[hybrid DFT (HSE06)] ordered IrGa0.5Al0.5 (P4/mmm) (remark: doubtful: it includes the strain energy of another functional's geometry): formation energy per atom = -0.86 eV atom⁻¹
[hybrid DFT (HSE06)] Nb4Cu (Fmmm): DOS within ~0.2 eV of E_F = 0.724 states/eV per atom
[BEEF-vdW] ordered In0.5Ga0.5Te (I4/mcm), uniaxially strained by -0.5% along [100] (remark: without LO-TO splitting): highest-frequency Γ mode without LO–TO splitting = 214 cm-1
[BLYP] Cu4TiAgPt4 (Pmmm): theoretical band gap = 0.00 eV
[DFT (PBEsol)] Zr3Ag (P-6m2): formation energy per atom = 0.04 eV atom⁻¹
[DFT (PBEsol)] ordered Ta2.5Nb0.5IrNi2 (I4/mmm): polycrystalline longitudinal sound velocity = 4.726 km s⁻¹, polycrystalline transverse sound velocity = 2.230 km s⁻¹, Θ_D (elastic) = 306.4 K
[DFT (PBEsol)] Sr2Mn2OSe2F2 (I4/mmm), at 12 GPa: net magnetization = 0.60 μ_B/atom
[DFT (LDA)] 2-MnP4 (P-1), under biaxial strain of +1% in the (010) plane: strain energy = 3.567 meV atom⁻¹, average in-plane stress (tensile positive) = 4.111 GPa
[HSE12] LaAlTa2O8 (Imm2): theoretical band gap = 4.98 eV
[PET-OMat-S (machine-learned potential)] Ni2Cu2Al (I4/mmm): softest optical mode frequency at q = 0 (negative if unstable) = 153.5 cm-1
[SevenNet-0 (machine-learned potential)] γ′-Ni3Ti (remark: without LO-TO splitting): highest-frequency Γ mode without LO–TO splitting = 254 cm-1
[DFT (PBEsol)] AuInSc2O6 (P-1) (remark: doubtful): hole effective mass m_h* harmonically averaged over directions = 3.321 m0
[DFT (PBEsol)] CdS (P42/mnm), -1.2% uniaxial strain along [110] (remark: without LO-TO splitting): highest-frequency Γ mode without LO–TO splitting = 313 cm-1 [experiment: CdS (F-43m): highest zone-centre phonon = 246 cm⁻¹ (film, 4.1 nm, 100 K, in situ resonant Raman)]
[DFT (PBEsol)] ordered GaP0.5As0.375Sb0.125 (P3m1), in the In8P4As3Sb lattice: softest optical mode frequency at q = 0 (negative if unstable) = 29.42 cm-1
[DFT (PBEsol)] corundum-type In2S3, under biaxial strain of -0.5% in the (10-10) plane: cell volume per atom = 21.9 Å³/atom [experiment: unstrained In2S3 (R-3c): volume = 21.83 Å³/atom (diffraction)]
[RS-DDH] SrKAs (F-43m), in the KSrP lattice: theoretical band gap = 2.07 eV